Computed values

formula	space group	system	measured	theory	remark	result
rock-salt VO	Fm-3m	-	density 5.5 g/cm³, a = 4.08 Å (NaCl type, 298 K)	PBE	not the ground state	density 5.785 g/cm³; mean distance to the nearest neighbour 2.126 Å; lattice constant a 4.252 Å; mean distance from the O site to its 6 nearest neighbours 2.126 Å
NiAs-type chromium antimonide	-	input space group Pnma, No. 62	density 7.11 g/cm³, a = 4.122, c = 5.469 Å (295 K, powder X-ray diffraction)	PBE	-	density 7.049 g/cm³; mean distance to the nearest neighbour 2.743 Å; lattice constant a 4.015 Å; lattice constant c 5.863 Å; shortest distance from Cr to another atom 2.743 Å
zirconium aluminum nitride Zr₂AlN₃	No. 139	-	-	PBEsol	-	density 6.389 g/cm³; mean distance to the nearest neighbour 2.116 Å; lattice constant a 3.134 Å; lattice constant c 13.31 Å; mean distance from the Al site to its 6 nearest neighbours 2.148 Å
LiGaS2	P-4m2	-	LiGaS2 (Pna21): density 2.94 g/cm³ (calculated X-ray density)	PBEsol	-	density 2.945 g/cm³; mean distance to the nearest neighbour 2.329 Å
rock-salt silver bromide	No. 225	-	density 6.473 g/cm³ (rock-salt), a = 5.78 Å (cubic)	PBEsol	-	density 6.830 g/cm³; mean distance to the nearest neighbour 2.837 Å; lattice constant a 5.673 Å; mean distance from the Ag site to its 6 nearest neighbours 2.837 Å
Na2Mg2SiSe	Pmm2	-	-	PBEsol	-	density 2.087 g/cm³; mean distance to the nearest neighbour 2.756 Å; lattice constant a 4.509 Å; lattice constant b 4.682 Å; lattice constant c 7.596 Å; mean distance from the Si site to its 3 nearest neighbours 2.536 Å
GePb₂C₂Sn	No. 156	-	-	LDA	-	density 8.515 g/cm³; mean distance to the nearest neighbour 2.289 Å; lattice constant a 3.507 Å; lattice constant c 11.53 Å; mean distance from the Pb site to its first shell of neighbours 2.239 Å
intermetallic Ca₃Pb	No. 221	-1% biaxial strain parallel to (110)	-	r2SCAN	-	density 4.304 g/cm³; mean distance to the nearest neighbour 3.533 Å; shortest distance from Ca to its first shell of neighbours 3.533 Å; longest distance from Ca to its first shell of neighbours 3.579 Å; strain normal to the (110) plane 0.289 %
SrH₄As₂O₈	No. 2	-	a = 8.707, b = 7.872, c = 5.939 Å (diffraction, on the paper's own axes)	PBE	-	density 3.304 g/cm³; mean distance to the nearest neighbour 1.371 Å; lattice constant a 5.983 Å; lattice constant b 8.111 Å; lattice constant c 8.883 Å; mean distance from the Sr site to its 8 nearest neighbours 2.666 Å
hafnium tantalum carbide HfTaC₂	No. 166	-	Ta0.5Hf0.5C (alloy, rock salt, Fm-3m): density 13.6 g/cm³ (X-ray diffraction)	PBE	-	density 13.42 g/cm³; mean distance to the nearest neighbour 2.266 Å; lattice constant a 3.221 Å; lattice constant c 15.84 Å; mean distance from the Ta site to its 6 nearest neighbours 2.251 Å
LaTaO₂Se₂	No. 166	-	-	PBEsol	-	density 7.693 g/cm³; mean distance to the nearest neighbour 2.457 Å; lattice constant a 3.715 Å; lattice constant c 27.61 Å; mean distance from the Se site to its 7 nearest neighbours 2.964 Å
ε-FeSi-type nickel monosilicide	-	uniaxial [001] strain of -1%	unstrained NiSi (B31 (MnP type), Pnma): density 5.86 g/cm³	PBE	-	density 6.259 g/cm³; mean distance to the nearest neighbour 2.364 Å; shortest distance from Si to its first shell of neighbours 2.364 Å; longest distance from Si to its first shell of neighbours 2.455 Å; mean transverse strain 0.433 %
Nb₂CS MAX phase	-	-	a = 3.297, c = 11.547 Å (300 K, powder XRD)	r2SCAN	-	density 6.919 g/cm³; mean distance to the nearest neighbour 2.311 Å; lattice constant a 3.323 Å; lattice constant c 11.54 Å; mean distance from the Nb site to its 3 nearest neighbours 2.205 Å
KRbSeBr₆	No. 131	-	-	PBE	-	density 3.628 g/cm³; mean distance to the nearest neighbour 2.870 Å; lattice constant a 7.625 Å; lattice constant c 10.75 Å
lithium bismuthide	No. 194	-	Li3Bi (Fm-3m): density 5.03 g/cm³ (X-ray density)	PBEsol	-	density 4.649 g/cm³; mean distance to the nearest neighbour 2.737 Å; lattice constant a 4.742 Å; lattice constant c 8.429 Å; mean distance from the Bi site to its 11 nearest neighbours 2.934 Å
face-centered cubic cobalt	-	+1.2% biaxial strain parallel to (001)	unstrained Co (fcc, Fm-3m): density 8.8 g/cm³ (298 K)	PBE	-	density 8.829 g/cm³; mean distance to the nearest neighbour 2.492 Å; shortest distance from Co to its first shell of neighbours 2.492 Å; longest distance from Co to its first shell of neighbours 2.525 Å; strain normal to the (001) plane -1.448 %
potassium lanthanum hafnium oxide KLaHf₂O₆	No. 225	pressurized to 8 GPa	-	PBEsol	-	density 8.001 g/cm³; mean distance to the nearest neighbour 2.182 Å; shortest distance from Hf to another atom 2.015 Å
AgAs2	Pnnm	-	-	PBE	-	density 6.194 g/cm³; mean distance to the nearest neighbour 2.543 Å; lattice constant a 3.861 Å; lattice constant b 7.905 Å; lattice constant c 4.527 Å; mean distance from the Ag site to its 6 nearest neighbours 2.826 Å
vacancy-ordered double perovskite cesium hexachloroplatinate	No. 225	-	density 4.197 g/cm³, a = 10.19 Å (cubic, powder X-ray diffraction)	PBEsol	-	density 4.240 g/cm³; mean distance to the nearest neighbour 2.610 Å; lattice constant a 10.18 Å; mean distance from the Pt site to its 6 nearest neighbours 2.325 Å
tungsten vanadium selenide WVSe₄	No. 187	-	-	PBE+D3(BJ)	-	density 7.796 g/cm³; mean distance to the nearest neighbour 2.508 Å; lattice constant a 3.285 Å; lattice constant c 12.55 Å; mean distance from the V site to its 6 nearest neighbours 2.480 Å
thallium bismuth chloride Tl₃BiCl₆	No. 225	-	-	r2SCAN	-	density 4.773 g/cm³; mean distance to the nearest neighbour 2.976 Å; lattice constant a 11.29 Å; mean distance from the Tl site to its first shell of neighbours 3.788 Å
diindium pentatelluride	No. 87	-	-	PBEsol	-	density 6.196 g/cm³; mean distance to the nearest neighbour 2.856 Å; lattice constant a 7.986 Å; lattice constant c 7.292 Å; mean distance from the In site to its 4 nearest neighbours 2.829 Å
AlB5As6	Pm	-	-	rev-vdW-DF2	-	density 4.783 g/cm³; mean distance to the nearest neighbour 2.108 Å; lattice constant a 6.113 Å; lattice constant b 3.490 Å; lattice constant c 8.635 Å; β of the conventional cell 90.36 °
barium rhodium manganese oxide Ba₃RhMn₂O₉	No. 160	-	-	PBEsol	-	density 6.593 g/cm³; mean distance to the nearest neighbour 2.095 Å; lattice constant a 5.615 Å; lattice constant c 21.27 Å; mean distance from the Rh site to its 6 nearest neighbours 1.987 Å
YSc2AlN4	R3m	-	-	PBE	-	density 4.711 g/cm³; mean distance to the nearest neighbour 2.235 Å; lattice constant a 3.204 Å; lattice constant c 31.13 Å; mean distance from the Al site to its 6 nearest neighbours 2.166 Å
tetragonal lead titanate	No. 99	-	density 7.9 g/cm³ (single crystal), a = 3.904, c = 4.151 Å (tetragonal)	PBEsol	doubtful	density 7.998 g/cm³; lattice constant c 4.189 Å
zinc-blende gallium antimonide	No. 216	-	density 5.619 g/cm³ (sphalerite), a = 6.1 Å (zincblende, 298 K)	PBE	-	density 5.296 g/cm³; mean distance to the nearest neighbour 2.692 Å; lattice constant a 6.216 Å; mean distance from the Sb site to its 4 nearest neighbours 2.692 Å
InBSH₄	No. 216	-	-	PBEsol	-	density 3.956 g/cm³; mean distance to the nearest neighbour 1.655 Å; lattice constant a 6.476 Å; mean distance from the H site to its first shell of neighbours 1.241 Å
La₄ZnAs₄O	No. 215	+1.5% biaxial strain parallel to (001)	-	PBEsol	-	density 6.241 g/cm³; mean distance to the nearest neighbour 2.429 Å; shortest distance from La to its first shell of neighbours 2.392 Å; longest distance from La to its first shell of neighbours 2.392 Å; strain normal to the (001) plane -1.064 %
Rb4HfPtBr12	P-3m1	-	-	PBEsol	-	density 4.641 g/cm³; mean distance to the nearest neighbour 2.764 Å; lattice constant a 7.345 Å; lattice constant c 12.82 Å; mean distance from the Hf site to its 6 nearest neighbours 2.598 Å
zinc telluride	No. 194	-	ZnTe (F-43m): density 5.51 g/cm³ (300 K)	PBE	doubtful	density 6.657 g/cm³; mean distance to the nearest neighbour 2.887 Å
lead vanadium selenide PbVSe₃	No. 221	-	-	PBEsol	not the ground state	density 7.185 g/cm³; mean distance to the nearest neighbour 2.628 Å; lattice constant a 4.855 Å; mean distance from the Se site to its 2 nearest neighbours 2.427 Å